First-principles data

crystal & space group & system & functional & result & lab value \\
\hline
BiOBr2 & C2/m & - & r²SCAN+D4 & static permittivity 36.6 & - \\
potassium lanthanum selenide KLaSe2 & #194 & temperature: 300 & Boltzmann equation in r²SCAN+rVV10 & mean lattice thermal conductivity in r2SCAN with dispersion forces at 300 K 4.20 W/(m K); lattice thermal conductivity in its worst direction at 300 K by the Boltzmann equation in r2SCAN 1.68 W/(m K); ratio of the best direction's lattice thermal conductivity to the worst's at 300 K by the Boltzmann equation in r2SCAN 3.21; mean width of the phonons, as a share of their frequency, at 300 K by the Boltzmann equation in r2SCAN 1.1 %; share of the lattice thermal conductivity that is tunnelling between modes at 300 K by the Boltzmann equation in r2SCAN 2 % & - \\
zinc sulfate & #63 & - & hybrid DFT (HSE06) & computed least direct gap 6.41 eV & - \\
Na2AlBS4 & #15 & - & hybrid DFT (HSE06) & computed least direct gap 4.00 eV & - \\
Ti4AlSiC2 & #187 & - & DFT (PBEsol) & density 4.29 g/cm³; states at Fermi level 0.39 per eV per atom & - \\
CaTl3 & Pm-3m & - & DFT (r2SCAN) & volume 28.1 Å³/atom & volume = 27.54 Å³/atom (diffraction) \\
lithium tin arsenide Li2SnAs2 & #36 & - & DFT (r2SCAN) & computed least direct gap 0.58 eV & - \\
LiCuAl intermetallic & #62 & - & DFT (LDA) & density 4.27 g/cm³; states at Fermi level 0.25 per eV per atom & - \\
barium orthovanadate & #166 & - & DFT (r2SCAN) & density-of-states mass of the electrons 5.15 mₑ; electron mass in the lightest direction 2.18 mₑ; electron mass in the heaviest direction 2.92 mₑ; electrons' distance to the next band at their edge 0.36 eV; density-of-states mass of the holes 5.61 mₑ; hole mass in the lightest direction 2.21 mₑ & - \\
KAg2PS4 & #121 & - & DD-r²SCANH with spin-orbit coupling & computed band gap 2.75 eV & band gap = 2.92 eV (powder, optical absorption edge) \\
lithium silver niobium oxide LiAgNb2O6 & #148 & - & hybrid DFT (HSE06) & computed least direct gap 4.25 eV & - \\
NaMg2Pd2Pt & Cmmm & - & DFT (r2SCAN) & volume 18.9 Å³/atom & - \\
sodium amide & #15 & - & DFT (r2SCAN) & volume 9.2 Å³/atom & NaNH2 (Fddd): volume = 11.79 Å³/atom (diffraction) \\
YGeI & #164 & - & r²SCAN+rVV10 & density 5.43 g/cm³; energy above competing phases 85 meV/atom; cohesive energy 4.41 eV/atom; states at Fermi level 0.33 per eV per atom & - \\
Li2CaC6P & #156 & - & r²SCAN+rVV10, for the best-conducting or the mean polarisation & energy of the lowest plasmon for the best-conducting or the mean polarisation 1.84 eV & - \\
strontium tin tungsten oxide Sr4SnW2O12 & #148 & - & DFT (r2SCAN) & electronic permittivity 4.17; lowest optical vibration at Γ 72 cm⁻¹; highest vibration at Γ, with the longitudinal shift 875 cm⁻¹; mean frequency of the polar vibrations 128 cm⁻¹ & - \\
Na2CaHg intermetallic & #99 & - & DFT (r2SCAN) & net moment 0.00 μB/atom & - \\
Lu3In3SiF22 & #225 & - & hybrid DFT (HSE06) & computed band gap 7.53 eV & - \\
indium titanium oxide InTiO3 & #162 & - & a calculation of effective masses (r²SCAN on HSE06's structure, without spin-orbit coupling) & distance from the holes' edge to the other spin's 0.00 eV & - \\
Mg3P2 & P-3m1 & - & hybrid DFT (HSE06) & energy of formation -0.75 eV/atom & Mg3P2 (Ia-3): formation enthalpy = -464.6 kJ/mol (298 K, relative to white phosphorus) \\
cesium bismuth fluoride CsBi4F13 & #82 & - & at 0 K, r²SCAN & largest clamped Pockels coefficient r 3.62 pm/V; clamped n³r in the best direction 18.5 pm/V; largest clamped n³r over the permittivity along the field 0.85 pm/V & - \\
Ca2P2Se6 & #14 & - & r²SCAN with independent particles and HSE06's gap & electronic permittivity by independent particles 6.27; Abbe number 11.8; spread of the onset of absorption between polarisations 0.13 eV; limiting solar efficiency of a film 500 nm thick 2.2 %; absorption coefficient at 589 nm 0.00 per μm & - \\
Ti2V2AlC2N & #194 & - & DFT (r2SCAN) & volume 10.8 Å³/atom & - \\
PbSnTe4 & P-3m1 & - & r²SCAN+rVV10 & density 7.05 g/cm³; energy above competing phases 52 meV/atom; cohesive energy 2.97 eV/atom; states at Fermi level 0.46 per eV per atom & - \\